First-principles data

Cs2GeF6 (space group Fm-3m); HSE06 hybrid DFT; theoretical E_g (direct) 8.62 eV; crystal density 3.95 g/cm³; energy relative to the most stable decomposition products -68 meV per atom; vs experiment: density 4.1 g/cm³ (298 K)
Na2CoN (space group P4/mmm); r²SCAN linear response, Monte Carlo; Néel point calculated by the linear-response method 542 K
lithium lead gallium fluoride LiPbGaF6 (space group P-31c); r2SCAN meta-GGA; Pb s character of the valence band edge 33 %
intermetallic Nb6RhSn (space group Pm-3); DFT (PBE); magnetization M 0.0 μ_B/atom
Na2CuSiO4 (space group P4_2/m); r2SCAN meta-GGA; crystal density 3.39 g/cm³; energy relative to the most stable decomposition products 103 meV per atom; cohesive energy 4.77 eV atom⁻¹
Ca2NCl (space group R-3m); HSE06 hybrid DFT; formation energy from the elements -1.6 eV atom⁻¹
scheelite-type BaWO4; r2SCAN meta-GGA; crystal density 6.33 g/cm³; energy relative to the most stable decomposition products -91 meV per atom; cohesive energy 6.44 eV atom⁻¹; vs experiment: density 6.4 g/cm³ (tetragonal)
rubidium cadmium oxide Rb10Cd2O7 (space group R-3); r2SCAN meta-GGA; atomic volume 26 Å^3/atom
wurtzite ZnSe; the Wannier-Mott model (on r²SCAN's masses and permittivity); theoretical exciton binding energy E_b accounted for in the optical band gap 0.03 eV
BiMnS2I (space group R3m); HSE06 hybrid DFT; redshift of the HSE06 gap E_g upon FM alignment of the moments 0.15 eV; HSE06 electronic gap with all magnetic moments aligned parallel 1.61 eV
CaMn2PN4 (space group I-42m); r2SCAN meta-GGA; atomic volume 11 Å^3/atom
sodium phosphide Na3P (space group Fm-3m); r²SCAN+rVV10; atomic volume 20 Å^3/atom; vs experiment: Na3P (P63/mmc): volume 23.32 Å³/atom (165 K, diffraction)
barium molybdenum oxide Ba4Mo2O7 (space group C2/m); r²SCAN+U; formation energy from the elements -2.6 eV atom⁻¹
Heusler ScNi2Sn; r2SCAN meta-GGA; bulk modulus K 142 GPa
lanthanum cerium arsenide LaCeAs (space group I4/mmm); r2SCAN meta-GGA; atomic volume 27 Å^3/atom
lithium beryllium hydride Li2Be5H12 (space group C2); DFT (PBE); theoretical band gap 5.1 eV